Q: What does LDA give for D03 GaFe3 ([001]–[110] shear strain: +2.25%)?
A: The calculated band-gap energy is 0.00 eV.

Task: estimate the PBEsol+SOC result for In3AlP3Sb (R3m).
Answer: calculated band-gap energy 0.00 eV

Task: estimate the SCAN0 result for NbScSr2O6 (#12).
Answer: calculated band-gap energy 5.59 eV

Q: What does HSE06 give for AlSc2YN4 (#166) (ε_biax = -0.8% in the (10-10) plane)?
A: The calculated band-gap energy is 1.11 eV.

Experimentally, BaS2 (C2/c) has a band gap of 2.72 eV (nanostructure, diffuse reflectance).
Task: estimate the DD-PBE0 result for BaS2 (#71) (ε_biax = +2.4% in the (010) plane).
Answer: calculated band-gap energy 2.54 eV

Q: What does GW (G0W0@r2SCAN) give for Mg2Zn2Se3S (C2)?
A: The calculated band-gap energy is 3.69 eV.

Experimentally, Al0.75Ga0.25N (alloy, wurtzite, P63mc) has a band gap of 5.25 eV (film, 300 K, deep-UV photoluminescence).
Task: estimate the LDA+SOC result for ordered Al0.75Ga0.25N (#215).
Answer: calculated band-gap energy 3.36 eV

Q: What does TPSSh give for CdBeSi2As4 (#82) (uniaxial [001] strain of -2.25%, laterally clamped)?
A: The calculated band-gap energy is 1.71 eV.

Q: What does rVV10 give for Cl (I4/m) (remark: doubtful: two programs disagree under rVV10)?
A: The calculated band-gap energy is 1.90 eV.

Q: What does HSE06 give for WTa2N3 (#38)?
A: The calculated band-gap energy is 0.00 eV.

Task: estimate the PBEsol result for KHSe (R3m).
Answer: calculated band-gap energy 2.58 eV

Q: What does HSE06 give for Ge9C (#160) (ε_[0001] = +1.6%, uniaxial)?
A: The calculated band-gap energy is 0.00 eV.

Task: estimate the HSEsol result for In3AsS2Se4 (Cm).
Answer: calculated band-gap energy 1.07 eV

Q: What does r²SCAN give for Cs2Sr2PBi (#99) (ε_biax = -1.5% in the (100) plane)?
A: The calculated band-gap energy is 1.43 eV.

Q: What does WC give for InNbHf2 (#123)?
A: The calculated band-gap energy is 0.00 eV.

Q: What does HISS give for VPd2Pt (P4/mmm) (-1.6% biaxial strain in the (100) plane)?
A: The calculated band-gap energy is 0.00 eV.